Computed values

1. LaMnCo (Imma), -3% biaxial strain in the (001) plane: LDA (VWN) net moment 0.98 μB/atom
2. Al3InP4 (P-43m), +1% biaxial strain in the (001) plane: GFN1-xTB (tight binding) (remark: without LO-TO splitting) top optical phonon 356 cm-1
3. GeSc2Se2Te2 (R-3m), at 3 GPa: PBE+D3(BJ) theoretical band gap 0.00 eV
4. gallium aluminum phosphide (GaAl2P3) (I-4m2): GFN1-xTB (tight binding) shear modulus (Hill average) 36.97 GPa, Young's modulus (Hill average) 93.66 GPa, elastic constant C11 123.4 GPa, elastic constant C12 28.13 GPa, elastic constant C13 49.90 GPa, elastic constant C33 99.63 GPa
5. Na3ScF2Br4 (I4/mmm): WC theoretical smallest direct gap 3.611 eV
6. ZrCoGe2Si2 (R3m), at the lattice parameters of TiCoGe2Si2: r²SCAN density of states within about 0.2 eV of the Fermi level 0.246 states/eV per atom
7. Mn-Fe-Ni compound MnFe3Ni4 (I4/mmm), uniaxial strain ∥ [001]: +1%: MEAM (force field) energy relative to the unstrained cell 0.653 meV/atom, uniaxial stress, positive in tension 1.813 GPa
8. lithium copper hafnium sulfide (LiCuHf4S8) (F-43m): SevenNet-l3i5 (machine-learned potential) lowest optical phonon at the zone centre (negative if imaginary) 49.85 cm⁻¹
9. BiSc2InN4 (P4/mmm), -1% biaxial strain in the (001) plane: PET-OMat-S (machine-learned potential) volume 13.2 Å³/atom
10. vanadium ruthenium cobalt silicide (V3RuCo2Si3) (Imm2), (001) in-plane biaxial strain of -1.2%: PBEsol density of states within about 0.2 eV of the Fermi level 0.498 states/eV per atom, energy relative to the unstrained cell 3.620 meV/atom, mean in-plane stress, positive in tension -3.383 GPa
11. Ga2S2Te (I4_1md), (001) in-plane biaxial strain of +1.6%: HSE06@PBE theoretical smallest direct gap 3.120 eV
12. lutetium indium oxide (LuInO3) (P6_3/mmc): PBE+D3 energy of formation -2.66 eV/atom
13. Au-Cu-Sn compound AuCuSn2 (P-31m): LAK (remark: doubtful: it includes the strain energy of another functional's geometry) energy of formation 0.11 eV/atom
14. vanadium tungsten nitride (VW7N8) (P3m1): SevenNet-0 (machine-learned potential) energy of formation -0.38 eV/atom
15. cadmium zinc sulfide (CdZnS2) (P3m1), biaxially strained by -3% in the (11-20) plane, cell otherwise fixed: PBEsol energy relative to the unstrained cell 21.83 meV/atom, mean in-plane stress, positive in tension -5.307 GPa
16. fluorite-type SnO2 (Fm-3m), at the lattice parameters of ZrO2: vdW-DF-cx shear modulus (Hill average) 62.78 GPa, Young's modulus (Hill average) 172.4 GPa, elastic constant C11 519.5 GPa, elastic constant C12 79.01 GPa, elastic constant C44 17.16 GPa; vs experimental value: unstrained SnO2 (P42/mnm): Young's modulus = 263 GPa (298 K); unstrained SnO2 (rutile, P42/mnm): shear modulus = 101.8 GPa
17. kesterite-type Cu2ZnSnS4, (001) in-plane biaxial strain of +1%: PBE+D3(BJ) energy relative to the unstrained cell 1.006 meV/atom, mean in-plane stress, positive in tension 0.782 GPa
18. GaAl2PAs2 (P3m1), at p = 1.5 GPa: PBE theoretical smallest direct gap 1.541 eV
19. YIn3Ga2N6 (P3m1): r²SCAN theoretical smallest direct gap 1.310 eV
20. W-Mo compound W2Mo (Fmmm), uniaxial strain ∥ [010]: +0.75%: EAM (force field) energy relative to the unstrained cell 1.037 meV/atom, uniaxial stress, positive in tension 2.800 GPa
21. Co-Ni-Cu compound CoNiCu (I4mm): PET-OMat-S (machine-learned potential) shear modulus (Hill average) 77.35 GPa, Young's modulus (Hill average) 202.2 GPa, elastic constant C11 307.2 GPa, elastic constant C12 79.01 GPa, elastic constant C13 143.3 GPa, elastic constant C33 228.3 GPa
22. Al7P3As4 (C2), +1% biaxial strain in the (001) plane: PBE volume 22.6 Å³/atom
23. calcium scandium vanadium oxide (Ca2ScVO6) (I4/m), (001) in-plane biaxial strain of +2%: r²SCAN+rVV10 volume 11.7 Å³/atom
24. TaGeSi (P4mm), at the lattice parameters of WGeSi: PBEsol mean distance to the nearest neighbour 2.633 Å, mean distance from the Ta site to its 10 nearest neighbours 2.663 Å
25. HfGeTi2O8 (Pmm2): r²SCAN density 5.791 g/cm³, mean distance to the nearest neighbour 1.887 Å, lattice constant a 3.076 Å, lattice constant b 3.709 Å, mean distance from the Ge site to its 4 nearest neighbours 1.880 Å
26. hafnium titanium molybdenum nitride (Hf2TiMoN4) (P4mm), at p = 6 GPa: r²SCAN change in volume -2.058 %
27. GeSi3O8 (Pmmm), at p = 10 GPa: GLLB-SC mean electron mass 0.50 m_e
28. Mn4Bi3As (P-6m2): MACE-MPA-0 (machine-learned potential) bulk modulus 60 GPa
29. InGaP2 (P3m1), +1.5% biaxial strain in the (0001) plane: PBE mean electron mass 0.17 m_e; vs experimental value: InGaP2 (alloy, F-43m): electron mass = 0.092 m_e (film, optically detected cyclotron resonance)
30. Mg3O2Te (P-3m1): revPBE density of states within about 0.2 eV of the Fermi level 0.177 states/eV per atom
31. tin platinum sulfide (SnPtS4), nanosheet, +1% uniaxial strain along the shortest lattice vector: PET-OMAD-S (machine-learned potential) energy relative to the unstrained cell 0.804 meV/atom, uniaxial stress, positive in tension 0.691 N/m
32. zirconium tantalum carbide (ZrTa7C8) (I4/mmm): WC (remark: doubtful) density of states within about 0.4 eV of the Fermi level 0.291 states/eV per atom